compound & symmetry & case & expt. & functional & remark & result \\
\hline
L10 PtCo & - & -0.75% biaxial strain in the (001) plane & PtCo (P4/mmm): ordered moment = 1.7 μB (for Co, on a powder) & HSE03 & doubtful: the run may have ended in a false, metastable or unconverged electronic or spin state & density of electronic states g(E) within roughly 0.2 eV on either side of the Fermi level 0.406 states/eV per atom; spin polarization P close to the Fermi level -40.60 %; maximum site-projected spin moment 2.449 μ_B \\
Ne (neon) & #194 & - & Ne (solid, Fm-3m): electron mass = 0.5 m_e (from Wannier series of Xe impurity, impurity exciton spectra) & rVV10 & - & average electron effective mass 0.77 m_e \\
MnW₂Ti & #129 & - & - & LAK & - & density of electronic states g(E) within roughly 0.2 eV on either side of the Fermi level 0.512 states/eV per atom \\
ZnHgMg₂S₄ & #8 & +3% biaxial strain in the (010) plane & - & DD-RSH-CAM & - & theoretical lowest direct band-gap energy E_dir 2.636 eV; median optical transition energy 7.750 eV \\
Ni₅Fe₂V & #139 & - & - & PBEsol & doubtful & E_form -0.09 eV/atom \\
Ga₅AuCo₄ & #123 & - & - & SevenNet-l3i5 (machine-learned potential) & - & average volume per atom 13.1 Å³/atom \\
PbGeO₄ & #65 & - & - & PBEsol & - & ρ 8.116 g/cc; avg. NN distance rNN 1.948 Å; unit-cell parameter a 6.623 Å; b-axis lattice constant 6.752 Å; lattice parameter c 3.146 Å; mean distance between the lead site and the 6 closest atoms 2.151 Å \\
CuNiPtFe & #119 & on the lattice of FePtPdCu & - & PBEsol & - & net magnetization 1.00 Bohr magnetons per atom \\
C6H7IO3 & P1 & - & - & HSE06+BSE & - & EB of the lowest-lying direct exciton 2.068 eV; photon energy of the first optically allowed exciton resonance 3.961 eV; index of refraction at 589 nm (excitons included) 1.770 \\
Sr₃WO₆ (tristrontium tungstate) & #12 & -1% biaxial strain in the (010) plane & - & HSE06 & - & average volume per atom 14.7 Å³/atom \\
Ge₂Si₅C & #156 & at 3 GPa & - & r²SCAN & - & density of electronic states g(E) within roughly 0.2 eV on either side of the Fermi level 0.095 states/eV per atom \\
PtCoMg₄Ba₂ & #6 & - & - & HSEsol & - & net magnetization 0.20 Bohr magnetons per atom \\
Ni₂CoTa & #123 & - & - & r2SCAN+rVV10 & - & density of electronic states g(E) within roughly 0.2 eV on either side of the Fermi level 0.180 states/eV per atom; avg. Fermi velocity vF 3.572 10⁵ m/s \\
C₄H₆N₄O₃S₂ & #2 & at 2 GPa & - & HSE06+D3(BJ) & doubtful: the cell isn't fully relaxed & theoretical VBM–CBM gap 4.33 eV \\
CrCs₄Se₄ & #121 & - & - & PBEsol & - & ρ 4.249 g/cc; avg. NN distance rNN 2.874 Å; unit-cell parameter a 7.085 Å; lattice parameter c 14.01 Å; average distance from the Se site to the atoms in its nearest-neighbour shell 2.315 Å \\
W₂CrCN₂ & #139 & - & - & HSE06 & - & density of electronic states g(E) within roughly 0.2 eV on either side of the Fermi level 0.395 states/eV per atom \\